FeNiB2 (I-4m2), -1.2% biaxial strain in the (001) plane / PBE / lattice constant a: 2.919 Å / lattice constant c: 14.87 Å / density: 7.141 g/cm³ / mean distance to the nearest neighbour: 1.958 Å / shortest distance from Ni to its first shell of neighbours: 2.125 Å / longest distance from Ni to its first shell of neighbours: 2.202 Å
ZnSe2O5 (C2/c), on the lattice of CdSe2O5 / PBEsol / theoretical smallest direct gap: 3.228 eV
LaYGa2O6 (P4/mmm), at 9 GPa / HSE06@PBE (remark: doubtful: the pseudopotential, basis or grid may have caused an error) / theoretical band gap: 4.9 eV
NbMo2 (I4/mmm) / PBE / lowest optical phonon at the zone centre (negative if imaginary): 189.1 cm⁻¹
HgZnS2 (R3m), +3% biaxial strain in the (0001) plane, other dimensions held / PBE / mean distance to the nearest neighbour: 2.456 Å / shortest distance from Zn to its first shell of neighbours: 2.366 Å / longest distance from Zn to its first shell of neighbours: 2.494 Å
HgGeTe2, two-dimensional crystal, +1.2% biaxial strain in its plane / RPBE (remark: doubtful) / ionization potential: 5.3 eV
L12 Pd3Sn / LDA / volume: 15 Å³ per atom [experiment: volume = 15.71 Å³/atom (diffraction)]
Cd2Sc2InGaO8 (C2/m) / rev-vdW-DF2 / mean electron effective mass: 0.25 electron masses
GeSiC2 (R3m), -0.5% biaxial strain in the (11-20) plane / PBE0@PBE / theoretical band gap: 2.8 eV
matlockite-type BaFBr (P4/nmm), -1.2% uniaxial strain along [110] / PBEsol (remark: without LO-TO splitting) / highest zone-center phonon frequency: 264 cm⁻¹
MgLu4Pd2Zn (R-3m) / MACE-MPA-0 (machine-learned potential) / formation energy: -0.6 eV per atom
Hf2Si4C5 (R-3m) / r2SCAN / density of states within about 0.4 eV of the Fermi level: 0.184 states/eV per atom
LaNi4Au (P-6m2) / MACE-MPA-0 (machine-learned potential) / lowest optical phonon at the zone centre (negative if imaginary): 54.27 cm⁻¹
CsCl-type SmCd (Pm-3m) / r2SCAN / net magnetic moment: 3.0 μB per atom [experiment: saturation moment per atom = 0.025 μB (polycrystal, 77 K, magnetization)]
Cu2PtV2O7 (Imma) / r2SCAN / largest spin moment on one atom: 0.000 μB
ScBN2 (C2/m) / LDA (remark: doubtful: the gap is so narrow that the bands may be inverted) / mean electron effective mass: 0.63 electron masses
Al2PAs (R3m) / HSE06 / theoretical band gap: 2.1 eV
Sc2AlN3 (P-3m1), -1.2% uniaxial strain along [0001] / PBEsol (remark: doubtful: the gap is so narrow that the bands may be inverted) / hole mass (harmonic mean over directions): 0.425 m_e
PbTiCl6 (R3), +2% biaxial strain in the (0001) plane / rev-vdW-DF2 (remark: doubtful) / lattice constant c: 16.31 Å / strain normal to the (0001) plane: -1.135 %
Si5C3 (Cm) / LDA / density of states within about 0.2 eV of the Fermi level: 0.108 states/eV per atom
Sn3SiO8 (P2/m) / PET-MAD-S 1.6+D3(BJ) (machine-learned potential) / volume: 11 Å³ per atom
cadmium(II) sulfide (CdS) (P6_3mc), on the lattice of CdSe / PBE / elastic constant C33: 55.75 GPa / elastic constant C44: 16.20 GPa / Poisson's ratio (Hill average): 0.229 / longitudinal speed of sound in a polycrystal: 3.578 km/s / transverse speed of sound in a polycrystal: 2.122 km/s / elastic Debye temperature: 225.1 K [experiment: unstrained CdS (P63mc): Poisson's ratio = 0.364 (isotropic average of measured elastic constants), longitudinal speed of sound = 4.5 km/s (single crystal, 300 K, piezoelectrically active mode), Debye temperature = 215 K (from elastic constants, low-temperature limit, T = 0); unstrained CdS (hexagonal, P63mc): C44 = 14.7 GPa (single crystal, 293 K, ultrasonic); unstrained CdS (hexagonal, class 6mm, P63mc): C33 = 93.8 GPa; unstrained CdS (hexagonal, point group 6mm, P63mc): transverse speed of sound = 1800 m/s, or 1.8 km/s (single crystal, shear mode)]
orthorhombic potassium niobium oxide, -2.25% biaxial strain in the (100) plane / PBE0 / theoretical band gap: 3.7 eV
HfTaNi6 (P-6m2) / PBEsol / density: 12.19 g/cm³ / mean distance to the nearest neighbour: 2.493 Å / lattice constant a: 5.131 Å / lattice constant c: 4.252 Å / mean distance from the Ta site to its 12 nearest neighbours: 2.590 Å
Cd3Zn3S5Te (P3m1) / GLLB-SC / theoretical band gap: 0.8 eV
W3AlC2 (P6_3/mmc), +1.12% shear strain between [11-20] and [0001] / LDA / density of states within about 0.4 eV of the Fermi level: 0.650 states/eV per atom
AlB2-type HfB2 (P6/mmm) / PBEsol / volume: 10 Å³ per atom [experiment: volume = 9.90 Å³/atom (diffraction)]
In6P5As (Cm) / MACE-MPA-0 (machine-learned potential) / formation energy: -0.1 eV per atom
SnGe (R-3m), +3% biaxial strain in the (0001) plane / LDA / density of states within about 0.2 eV of the Fermi level: 0.154 states/eV per atom / mean Fermi velocity: 4.946 10⁵ m/s / energy relative to the unstrained cell: 16.14 meV/atom / mean in-plane stress, positive in tension: 2.918 GPa
EuH2 (Pnma), -0.75% biaxial strain in the (001) plane / PBEsol / volume: 12 Å³ per atom [experiment: unstrained EuH2 (Pnma): volume = 14.20 Å³/atom (diffraction)]
GaAlAs2 (P1), P1 order / HSE06@PBE / theoretical band gap: 1.8 eV
GeSi6C7 (R3m) / PBE / density: 3.592 g/cm³ / mean distance to the nearest neighbour: 1.901 Å / lattice constant a: 3.118 Å / lattice constant c: 53.56 Å / mean distance from the Ge site to its 4 nearest neighbours: 1.953 Å